compound, symmetry, system, experiment, method, average volume per atom [Å³ per atom]
Ti4WCo3, P4/mmm, -, -, PET-OMat-S (machine-learned potential), 14
CuAuSn, I4/mmm, +0.5% biaxial strain in the (001) plane, -, HSE06 hybrid DFT, 18
CaAg3Ga, I4mm, -, -, r²SCAN+SOC, 21
W2VMo, Fm-3m, -, -, DFT (PBEsol), 15
Zr₂TaRh₉, No. 164, -, -, r2SCAN meta-GGA, 15
CrRh4, I4/mmm, -, -, DFT-LDA, 13
ZrSiC2, P63mc, -2.25% biaxial strain in the (0001) plane, -, vdW-DF2, 14
famatinite (Cu₃SbS₄), -, +2.4% (100) biaxial strain, unstrained Cu3SbS4 (I-42m): volume 19.55 Å³/atom (diffraction), r²SCAN+SOC, 20